Computed values

InGaO3 (R3c, No. 161), neutral vacancy on the Ga sublattice, cell size N_atoms = 40 / PBE+D3(BJ) / net spin magnetic moment per cell: 3 μ_B / max. atomic spin moment ms: 0.374 μ_B
CsKTeCl6 (F-43m, No. 216) / DFT (PBE) / V/N: 33.3 A^3/atom
WMoSTe3 (P3m1), V substituting for Mo, 1 in 4 / rVV10 / substitution energy: 0.09 eV
Mg2ZnIn (Imm2, No. 44) / DFT (r2SCAN) / crystal density: 4.551 g/cm³ / mean nearest-neighbor separation: 2.880 Å / avg. distance from In to its 12 NNs: 3.132 Å / avg. distance from Zn to its 12 NNs: 3.080 Å
Be3ZnO4 (Amm2, No. 38), Cl atom occupying an O lattice site (next to 4 Be), sublattice concentration 1/16 / DFT (PBE) / unit cell dimension a: 2.844 Å / lattice parameter b: 6.848 Å / c: 7.555 Å / average nearest-neighbor distance at the 4-coordinate dopant site: 2.192 Å / change in cell volume per atom: 6.390 %
CrAlB3 (Cm, No. 8), (010) surface, 7.3 Å slab / DFT-LDA (remark: doubtful: it includes the strain energy of another functional's geometry) / surface energy per unit area: 2.87 J m⁻²
MoPt2-type VPt2, (010) surface, 7.6 Å slab / revPBE / electronic DOS in a window of about ±0.2 eV centered on the Fermi energy: 1.121 states/eV per atom
SnGe2Si21 (Cm, No. 8) / DFT (PBEsol) / excess enthalpy over a mechanical mixture of Cm SnSi7 and Cm GeSi7: -2.266 meV/atom
InScO3 (R3c, No. 161) / MACE-MPA-0 (machine-learned potential) / elastic constant C44: 70.87 GPa / VRH Poisson's ratio: 0.308 / isotropic aggregate VP: 6.857 km s⁻¹ / aggregate shear-wave velocity VS: 3.614 km s⁻¹ / ΘD (elastic): 516.6 K
ordered AlP0.2As0.6Sb0.2 (R3m, No. 160) / PET-MAD-S 1.6 (machine-learned potential) / K0: 65 GPa
LiAgReI6 (R3, No. 146) / HSE06@PBE / net spin moment: 0.33 Bohr magnetons per atom
ordered In0.4Ga0.4Al0.2P (R3m, No. 160), (11-20) surface, 4.0 Å slab / DFT (PBEsol) / surface energy per unit area: 0.62 J m⁻²
Sn2Ge4Se3Te3 (Cm, No. 8), (010) surface, 12.5 Å slab / DFT (PBEsol) / electron affinity (EA): 4.16 eV
Mg6S4TeSe (P3, No. 143), Ag atom occupying a Mg lattice site (next to 4 S), x_Ag = 16.7% / PBE+D3 / calculated widest gap in the density of states around EF: 2.618 eV / calculated occupied-unoccupied gap: 0.000 eV
CdCl2 (R-3m), sheet, 4 layers / PBE+D3(BJ) / mean nearest-neighbor separation: 2.657 Å / out-of-plane distance between the outermost atoms: 20.52 Å / mean interlayer spacing ⟨d⟩: 5.871 Å
In3GaP4 (Amm2), neutral P vacancy (next to 1 Ga and 3 In), 32-atom cell / DFT (r2SCAN) / calculated widest gap in the density of states around EF: 0.862 eV / calculated occupied-unoccupied gap: 0.000 eV [lab value: In0.75Ga0.25P (P63mc): band gap = 1.6 eV (nanostructure, 10 K, photoluminescence assigned to band-to-band emission)]